K3NaFeCl6 in C2/m | PBEsol+DMFT at 600 K, paramagnetic | largest instantaneous local moment along one axis by DMFT 3.88 μB | paramagnet's largest lasting local moment along one axis by DMFT 3.9 μB | gap of the paramagnet by DMFT 2.3 eV
CoTiO3 in R-3 | PBEsol+DMFT at 600 K, paramagnetic | largest instantaneous local moment along one axis by DMFT 2.88 μB | paramagnet's largest lasting local moment along one axis by DMFT 2.9 μB
Ag2FeCl4 in I-42m | PBEsol+DMFT at 600 K, paramagnetic | largest instantaneous local moment along one axis by DMFT 3.89 μB | paramagnet's largest lasting local moment along one axis by DMFT 3.9 μB | gap of the paramagnet by DMFT 1.9 eV
normal spinel MnGa2O4 | PBEsol+DMFT at 600 K, paramagnetic | largest instantaneous local moment along one axis by DMFT 4.85 μB | paramagnet's largest lasting local moment along one axis by DMFT 4.8 μB | gap of the paramagnet by DMFT 3.6 eV
MnP2O7 in P6_3/m | PBEsol+DMFT at 600 K, paramagnetic | largest instantaneous local moment along one axis by DMFT 3.15 μB | paramagnet's largest lasting local moment along one axis by DMFT 3.0 μB | gap of the paramagnet by DMFT 2.5 eV
spinel MnFe2O4 in Fd-3m | PBEsol+DMFT at 600 K, paramagnetic | largest instantaneous local moment along one axis by DMFT 4.80 μB | paramagnet's largest lasting local moment along one axis by DMFT 4.8 μB | gap of the paramagnet by DMFT 4.3 eV; vs measured: MnFe2O4 (Fd-3m): optical gap = 1.5 eV (nanostructure, 6 nm, diffuse reflectance)
LaMn3Rh4O12 in Im-3 | PBEsol+DMFT at 600 K, paramagnetic | largest instantaneous local moment along one axis by DMFT 4.04 μB | paramagnet's largest lasting local moment along one axis by DMFT 4.0 μB | gap of the paramagnet by DMFT 1.8 eV
A-site-ordered BaLaMn2O6 | PBEsol+DMFT at 600 K, paramagnetic | largest instantaneous local moment along one axis by DMFT 3.59 μB | paramagnet's largest lasting local moment along one axis by DMFT 3.4 μB | paramagnet's gap by DMFT 0.0 eV
BiCoO3 in Pnma | PBEsol+DMFT at 600 K, paramagnetic | largest instantaneous local moment along one axis by DMFT 3.72 μB | paramagnet's largest lasting local moment along one axis by DMFT 3.7 μB | gap of the paramagnet by DMFT 2.5 eV; vs measured: BiCoO3 (tetragonal perovskite, P4mm): band gap = 1.7 eV (powder, soft X-ray emission and absorption)
BaCu2O3 in I4_1/amd | PBEsol+DMFT at 600 K, paramagnetic | largest instantaneous local moment along one axis by DMFT 0.92 μB | paramagnet's largest lasting local moment along one axis by DMFT 0.8 μB
spiroffite (Mn2Te3O8) | PBEsol+DMFT at 600 K, paramagnetic | largest instantaneous local moment along one axis by DMFT 4.87 μB | paramagnet's largest lasting local moment along one axis by DMFT 4.9 μB | gap of the paramagnet by DMFT 3.5 eV
NiPS3 in C2/m | PBEsol+DMFT at 600 K, paramagnetic | largest instantaneous local moment along one axis by DMFT 1.85 μB | paramagnet's largest lasting local moment along one axis by DMFT 1.8 μB | gap of the paramagnet by DMFT 2.4 eV; vs measured: band gap = 1.8 eV (monoclinic layered, single crystal, spectroscopic ellipsometry)
CrTiSbO6 in P4_2nm | PBEsol+DMFT at 600 K, paramagnetic | largest instantaneous local moment along one axis by DMFT 3.08 μB | paramagnet's largest lasting local moment along one axis by DMFT 2.9 μB | gap of the paramagnet by DMFT 2.0 eV
Na3CrCl6 in P-31c | PBEsol+DMFT at 600 K, paramagnetic | largest instantaneous local moment along one axis by DMFT 3.22 μB | paramagnet's largest lasting local moment along one axis by DMFT 3.1 μB | gap of the paramagnet by DMFT 2.2 eV
Ba3NiTa2O9 in P-3m1 | PBEsol+DMFT at 600 K, paramagnetic | largest instantaneous local moment along one axis by DMFT 1.92 μB | paramagnet's largest lasting local moment along one axis by DMFT 1.9 μB | gap of the paramagnet by DMFT 3.7 eV
triple perovskite Sr3NiTa2O9 | PBEsol+DMFT at 600 K, paramagnetic | largest instantaneous local moment along one axis by DMFT 1.90 μB | paramagnet's largest lasting local moment along one axis by DMFT 1.9 μB | gap of the paramagnet by DMFT 3.4 eV
TiMoBr2Cl4 in P2/c | PBEsol+DMFT at 600 K, paramagnetic | largest instantaneous local moment along one axis by DMFT 3.03 μB | paramagnet's largest lasting local moment along one axis by DMFT 2.8 μB | gap of the paramagnet by DMFT 0.9 eV
Pb2Mn2CrO9 in P-1 | PBEsol+DMFT at 600 K, paramagnetic | largest instantaneous local moment along one axis by DMFT 3.15 μB | paramagnet's largest lasting local moment along one axis by DMFT 3.0 μB | gap of the paramagnet by DMFT 1.1 eV
FeNbO4 in C2/m | PBEsol+DMFT at 600 K, paramagnetic | largest instantaneous local moment along one axis by DMFT 4.72 μB | paramagnet's largest lasting local moment along one axis by DMFT 4.7 μB | gap of the paramagnet by DMFT 2.5 eV; vs measured: FeNbO4 (alloy, Pbcn): band gap = 2.08 eV (photoelectrochemical spectral response)
beta-NaFeO2-type LiFeO2 | PBEsol+DMFT at 600 K, paramagnetic | largest instantaneous local moment along one axis by DMFT 4.70 μB | paramagnet's largest lasting local moment along one axis by DMFT 4.7 μB | gap of the paramagnet by DMFT 4.5 eV
NaFeO2 in P41212 | PBEsol+DMFT at 600 K, paramagnetic | largest instantaneous local moment along one axis by DMFT 4.69 μB | paramagnet's largest lasting local moment along one axis by DMFT 4.7 μB | gap of the paramagnet by DMFT 3.9 eV
beta-Co2(OH)3Cl | PBEsol+DMFT at 600 K, paramagnetic | largest instantaneous local moment along one axis by DMFT 2.90 μB | paramagnet's largest lasting local moment along one axis by DMFT 2.9 μB | gap of the paramagnet by DMFT 4.2 eV
LiMn3CrO8 in R3m | PBEsol+DMFT at 600 K, paramagnetic | largest instantaneous local moment along one axis by DMFT 3.15 μB | paramagnet's largest lasting local moment along one axis by DMFT 3.0 μB | gap of the paramagnet by DMFT 2.2 eV